Computed values

When tetragonal Ti3TcO (No. 123) is calculated with r2SCAN, the K0 is 202 GPa.
When rhombohedral CaAl2O4 (monocalcium aluminate) (No. 146) is calculated with r2SCAN, the volume per atom is 19 Å3/atom. When CaAl2O4 (P21/c) is measured, the volume is 12.76 Å³/atom (diffraction).
When rhombohedral Mg2MnIrO6 (No. 146) is calculated with r2SCAN, the E_form is -2.0 eV per atom.
When orthorhombic RbPrCdS3 (No. 63) is calculated with r2SCAN+rVV10, the K0 is 28 GPa.
When cubic Li2MgGa (No. 216) is calculated with r2SCAN, the variation of reflectance R with polarisation at 633 nm is 0 points.
When rhombohedral InMoO3 (No. 148) is calculated with HSE06, the net spin moment is 0.0 μ_B/atom.
When tetragonal Tl2In (No. 139) is calculated with optB86b-vdW, the E_form is 0.0 eV per atom.
When rock salt magnesium sulphide (No. 225) (temperature: 300, grain: 20) is calculated with r2SCAN+rVV10, the largest principal value of the r2SCAN BTE lattice thermal conductivity tensor at 300 K is 19.00 W/mK, the isotopically pure average lattice thermal conductivity at 300 K (r2SCAN, BTE) is 20.11 W/mK, the r2SCAN BTE 4ph share of heat-carrying phonon scattering at T = 300 K is 20.3 %, the phonon mean free path at 50% cumulative lattice thermal conductivity at 300 K (BTE, r2SCAN) is 20.3 nm, the r2SCAN-BTE κl ∥ a at 300 K is 19.00 W/mK and the lattice thermal conductivity along the b axis at 300 K (BTE, r2SCAN) is 19.00 W/mK.
When LiLa2Ge6 (Amm2) is calculated with r2SCAN, the E_form is -0.5 eV per atom.
We ran r2SCAN on tetragonal Pd5CuZn3 (No. 107) and found that its density is 10.54 g/cc, its E_compound − E_competing phases is 9 meV atom⁻¹, its atomization energy per atom is 3.67 eV per atom and its electronic density of states at the Fermi level N(EF) is 0.23 per eV per atom.
We ran r2SCAN on cubic Ti3InO (No. 221) (remark: the magnetic order is undecided) and found that its largest site-resolved magnetic moment is 0.62 μB, its spontaneous magnetization is 0.49 T, its magnitude of the spin polarisation P at the Fermi energy is 15 % and its magnetic energy difference ΔE = E_other − EFM (lowest-energy other order) is 4 meV per magnetic atom.
When orthorhombic CaZnNI (No. 61) is calculated with r2SCAN+rVV10, the net spin moment is 0.0 μ_B/atom.
We ran r2SCAN on monoclinic Pd6PH2 (No. 11) and found that its shear modulus is 29 GPa and its Young's modulus of elasticity is 82 GPa.
When orthorhombic Tm3S4 (No. 65) is calculated with r2SCAN, the volume per atom is 23 Å3/atom.
We ran r2SCAN on tetragonal silicon disulfide (No. 122) and found that its shear modulus is 22 GPa and its Young's modulus of elasticity is 53 GPa.
When monoclinic SiAs (C2/m) is calculated with r2SCAN+rVV10, the K0 is 33 GPa.
When hexagonal Cu2Si (No. 194) is calculated with G₀W₀@r2SCAN, the τe at 2 eV (G₀W₀) is 10.0 fs, the electron IMFP at 2 eV (G0W0) is 10.0 nm, the electron IMFP at 5 eV (G0W0) is 3.0 nm, the G0W0 hole lifetime at 2 eV is 15.8 fs and the hole λ_inel (2 eV, G₀W₀) is 10.5 nm.
When a trigonal Sn2SbTe3(10-11) slab (No. 164) is calculated with r2SCAN, the ionisation energy is 4.4 eV.
We ran HSE06 on Ca2Ge3O8 (R-3m) and found that its calculated bandgap energy is 4.6 eV.
We ran r2SCAN+U on Mn2V3F10 (C2/m) and found that its volume per atom is 13 Å3/atom.
When rhombohedral PbCd2TiO6 (No. 146) is calculated with r2SCAN, the shear modulus is 46 GPa and the Young's modulus of elasticity is 126 GPa.
We ran r2SCAN on TiVAlN (P63mc) and found that its net spin moment is 0.0 μ_B/atom.
We ran r2SCAN on tetragonal HfGa (No. 123) and found that its calculated bandgap energy is 0.0 eV.
When monoclinic WSb2O6 (No. 7) is calculated with HSE06, the calculated bandgap energy is 3.0 eV. Measurements on WSb2O6 (P-1) find a band gap of 2.38 eV (nanostructure, UV-vis absorption edge of a suspension).
When chalcopyrite copper indium telluride is calculated with HSE06, the calculated smallest valence-to-conduction band separation at the same k-point is 0.97 eV. In experiments on it, the band gap is 0.96 eV.
When monoclinic Hg3V2O6 (No. 14) is calculated with HSE06 with spin-orbit coupling where it matters, at 300 K, the hole density-of-states effective mass (HSE06) is 3.07 m0.
We ran r2SCAN on tetragonal Cu3Zn (No. 139) and found that its E_form is -0.1 eV per atom. Experimentally, Cu3Zn (phase not stated) has a formation enthalpy of -30.1 kJ/mol, or -0.0781 eV/atom (298 K).
When orthorhombic MoBeSi (No. 43) is calculated with PBEsol, the volume per atom is 12 Å3/atom.
We ran r2SCAN with the gap of HSE06, with independent particles on monoclinic Ca4Gd4Ti4Ta3NbO28 (No. 10) and found that its film extinction coefficient at 193 nm is 1.09 and its film n at 193 nm is 2.15.
We ran r2SCAN on the (010) surface of MnGeO4 (Pmmm) and found that its surface energy per unit area is 1.3 J/m2.
When TlAlSe2 (I4/mcm) is calculated with r2SCAN+rVV10, the K0 is 32 GPa.
When kyawthuite (BiSbO4) (C2/c) is calculated with HSE06, the calculated bandgap energy is 4.3 eV.